Calculated properties

When the (0001) surface of U2N3 (P-3m1) (5.7 Å film) is calculated with HSE06, the highest spin moment of any atom is 1.394 μ_B. When the Ir$_{3}$Zn$_{2}$(10$\bar{1}$1) surface (R$\bar{3}$m, #166) (4.7 Å thick) is calculated with optB88-vdW, the N(E) within ~0.2 eV of E$_{F}$ is 1.324 states/eV per atom. We ran HISS+SOC on the ZrIrCoZn(110) surface (F$\bar{4}$3m, #216) (8.7 Å thick) (remark: doubtful: it includes the strain energy of another functional's geometry) and found that its surface energy σ is 2.30 J/m². We ran PBEsol+DMFT on In-site Zn (next to 3 Cu, 6 In and 2 Ni) in NiCuIn$_{3}$ (P3m1, #156) (1 of 18 replaced) and found that its maximum PM-phase persistent d-shell moment is 0.031 μ_B and its maximum instantaneous local moment of a d shell is 0.937 μ_B. When the Ba$_{3}$Cu$_{2}$O$_{5}$(010) surface (Immm, #71) (8.1 Å thick) is calculated with BEEF-vdW, the calculated bandgap is 0.00 eV. When Hf$_{2}$ZrNbN$_{4}$ (I$\bar{4}$m2, #119) is calculated with HSEsol, the calculated bandgap is 0.00 eV. When the (100) surface of CuMoO4 (Cmcm) (8.4 Å film) is calculated with r²SCAN+rVV10, the calculated bandgap is 0.00 eV. We ran PET-OMAD-S (machine-learned potential) on the RuSn$_{4}$(110) surface (Ccce, #68) (8.2 Å thick) and found that its surface energy σ is 0.84 J/m². We ran HSE03 on the Hg$_{2}$ZnSeTe$_{2}$(010) surface (Cm, #8) (4.4 Å thick) and found that its ionization potential (IP) is 5.63 eV. We ran r²SCAN on the orthorhombic Cr$_{2}$B(010) surface (3.6 Å thick) and found that its calculated bandgap is 0.00 eV. In experiments on bulk Cr2B (Fddd), the band gap is 0 eV (a metal, no gap). When the (100) surface of MgNi2Si2 (I4/mmm) (11.4 Å film) is calculated with HSE06, the calculated bandgap is 0.00 eV. When the LaRh$_{6}$In$_{5}$(010) surface (Cmmm, #65) (20.4 Å thick) is calculated with HSE06 (remark: doubtful: it includes the strain energy of another functional's geometry), the surface energy σ is 1.39 J/m².